We ran PBEsol on the trigonal CoNi<sub>2</sub>(0001) surface (P-3m1) (slab thickness = 12.0 Å) and found that its DOS near E<sub>F</sub> (about ±0.2 eV) is 1.288 states/eV per atom, its DOS spin polarization near E<sub>F</sub> is -74.97 % and its max. atomic spin moment m<sub>s</sub> is 1.705 μ_B. We ran PBE on the tetragonal CaMn<sub>2</sub>Pb<sub>2</sub>(100) surface (I4/mmm) (slab thickness = 4.5 Å) (remark: not the ground state) and found that its DOS near E<sub>F</sub> (about ±0.2 eV) is 0.736 states/eV per atom, its DOS spin polarization near E<sub>F</sub> is -0.69 % and its max. atomic spin moment m<sub>s</sub> is 3.916 μ_B. When the orthorhombic Cd<sub>2</sub>ZnSeTe<sub>2</sub>(010) surface (Imm2) (slab thickness = 10.9 Å) is calculated with LDA, the surface energy is 0.40 J m-2. We ran PBEsol+D3 on the (010) surface of LiB2C4 (Amm2) (3.9 Å film) and found that its vacuum work function is 5.04 eV. When monoclinic TiGe<sub>2</sub>O<sub>6</sub> (C2) is calculated with PBEsol, the atomic volume is 15.2 Å³/atom. We ran PBEsol on a 2D form of MgCdI<sub>4</sub> and found that its electron affinity χ is 3.98 eV. We ran PBE on orthorhombic CoNi<sub>2</sub>B<sub>3</sub> (Amm2) and found that its DOS near E<sub>F</sub> (about ±0.4 eV) is 0.407 states/eV per atom. When orthorhombic ThAl<sub>2</sub>Pt (Cmcm) is calculated with PBEsol, the transverse elastic wave velocity in the polycrystal is 2.066 km s⁻¹ and the Debye temperature from elastic wave velocities is 255.2 K. In experiments on MoCo2B4 (Immm), a = 3.013, b = 3.072, c = 12.524 Å (single crystal, 293 K, single-crystal X-ray diffraction, on the paper's own axes). When MoCo2B4 (Immm) is calculated with r²SCAN, the unit cell dimension a is 3.013 angstrom, the unit-cell edge length b is 3.048 angstrom, the c-axis length is 12.38 angstrom, the density ρ is 7.510 g/cm3, the average nearest-neighbour interatomic distance is 1.927 angstrom and the minimum interatomic distance is 1.785 angstrom. We ran MACE-MPA-0 (machine-learned potential) on the Ni<sub>Fe</sub>[0] defect (next to 4 Co, 4 Fe and 4 Ni) in orthorhombic Fe<sub>6</sub>Co<sub>3</sub>PdNi<sub>2</sub> (Cmmm) (24-atom host supercell, chemical potentials taken from the elemental phases) and found that its defect formation enthalpy ΔH<sub>f</sub> is -0.12 eV. We ran r²SCAN on the O<sub>i</sub>[0] defect in orthorhombic Sn<sub>2</sub>S<sub>3</sub>Te (Ima2) (24-atom host supercell, chemical potentials taken from the elemental phases) and found that its defect formation enthalpy ΔH<sub>f</sub> is -1.22 eV. When a sheet of W3MoS7Te (Cm) (1 layer) is calculated with LDA, the calculated minimum vertical band gap is 1.663 eV. When trigonal MoSeTe (P3m1) is calculated with LDA (remark: doubtful: it includes the strain energy of another functional's geometry), the heat of formation is -0.48 eV atom⁻¹. When the V<sub>N</sub>[0] defect (site 2 of 4) in monoclinic Ge<sub>2</sub>SiN<sub>4</sub> (Cc) (28-atom host supercell, chemical potentials taken from the elemental phases) is calculated with PBEsol, the defect formation enthalpy ΔH<sub>f</sub> is 3.49 eV. We ran PBE on a neutral Ge vacancy in Ge3N4 (I-43d) (28-atom cell) (remark: doubtful) and found that its max. atomic spin moment m<sub>s</sub> is 0.479 μ_B. When rhombohedral LuGaO<sub>3</sub> (R3c) is calculated with PBEsol, the heat of formation is -2.87 eV atom⁻¹.